Calculated properties

* NiAs-type MgO (space group P63/mmc): hybrid DFT (HSE06) calculated direct gap Eg,dir 6.183 eV; vs measured: MgO (Fm-3m): band gap = 7.7 eV (direct, optical)
* MgZnCuInS4 (space group I-4, #82): hybrid DFT (HSE06) calculated direct gap Eg,dir 2.247 eV
* CsNaAg2Se2 (space group P-3m1, #164): TPSSh calculated direct gap Eg,dir 0.875 eV
* dipotassium diselenide (KSe) (space group P63/mmc, #194), using the KTe cell parameters: hybrid DFT (HSE06) calculated direct gap Eg,dir 1.852 eV
* Sr4CdHgAs4 (space group Cm), +1% biaxial strain in the (001) plane, other dimensions held: hybrid DFT (HSE06) calculated direct gap Eg,dir 0.820 eV, E(ε) − E(0) 2.013 meV/atom, mean in-plane normal stress in the tension-positive convention 1.084 GPa
* BaAsH (space group R3m, #160), using the BaPH cell parameters: r2SCAN0 calculated direct gap Eg,dir 2.611 eV
* cadmium selenide (CdSe) (space group R3m, #160), uniaxial strain ∥ [1-100]: -1%: hybrid DFT (HSE06) calculated direct gap Eg,dir 1.500 eV, E(ε) − E(0) 0.414 meV/atom, uniaxial stress σ (positive in tension) -0.453 GPa; vs measured: unstrained CdSe (P63mc): band gap = 1.7 eV (bulk)
* Sc3In2GaN6 (space group P-3m1): DFT (LDA) calculated direct gap Eg,dir 2.277 eV
* ZnP2 (space group I4122): hybrid DFT (HSE06) calculated direct gap Eg,dir 2.777 eV; vs measured: ZnP2 (P43212): smallest direct gap = 2.46 eV (at an unstated temperature)
* RbK2ScCl6 (space group R-3, #148), uniaxial strain ∥ [11-20]: +1%: DFT-PBEsol calculated direct gap Eg,dir 4.260 eV
* H4SnNI3 (space group R3, #146), using the H4SnNBr3 cell parameters: rVV10 calculated direct gap Eg,dir 1.070 eV
* Sc2InAlN4 (space group P4mm, #99): hybrid DFT (HSE06) calculated direct gap Eg,dir 1.475 eV
* Sc2InGaN4 (space group Amm2, #38), uniaxial strain ∥ [100]: -2.4%: hybrid DFT (HSE06) calculated direct gap Eg,dir 3.056 eV
* Ga2Se2Te (space group I41md, #109), (100) in-plane biaxial strain of +3%: hybrid DFT (HSE06) calculated direct gap Eg,dir 2.332 eV
* chalcopyrite silver gallium telluride, [100], [001] shear strain component = +1.2%: DD-RSH-CAM calculated direct gap Eg,dir 1.347 eV; vs measured: unstrained AgGaTe2 (chalcopyrite, I-42d): band gap = 1.32 eV (298 K, direct)
* LuSbI6 (space group C2, #5), (001) in-plane biaxial strain of +1%: DFT (LDA) calculated direct gap Eg,dir 2.472 eV
* rhombohedral barium titanate: GLLB-SC calculated direct gap Eg,dir 4.569 eV; vs measured: BaTiO3 (tetragonal, P4mm): smallest direct gap = 3.13 eV (single crystal, 298 K, from k^2 extrapolation, optical absorption edge)
* cadmium germanium phosphide chalcopyrite: HISS calculated direct gap Eg,dir 2.091 eV; vs measured: band gap = 1.8 eV (chalcopyrite, 298 K)
* NaAgGa2S4 (space group I-42m): DFT (r2SCAN) calculated direct gap Eg,dir 1.743 eV
* LaAgCdAs2 (space group P3m1): optB88-vdW calculated direct gap Eg,dir 0.300 eV
* KScIn2Br6 (space group R3, #146): DFT-PBEsol calculated direct gap Eg,dir 2.294 eV
* sodium iodate (NaIO3) (space group Pmn21, #31): GW (G0W0 from r2SCAN) (remark: doubtful: the step to a band edge, which was taken from another method's bands, may not hold here) calculated direct gap Eg,dir 3.891 eV, median energy of optical excitations 8.025 eV
* InS (space group R-3m), -2% biaxial strain in the (0001) plane: r2SCAN+D3(BJ) calculated direct gap Eg,dir 1.585 eV; vs measured: unstrained InS (Pnnm): smallest direct gap = 2.44 eV (single crystal, 300 K, optical measurements)
* RbCd4P2As (space group P4/mmm, #123), using the RbMg4P2As cell parameters: hybrid DFT (HSE06) calculated direct gap Eg,dir 0.943 eV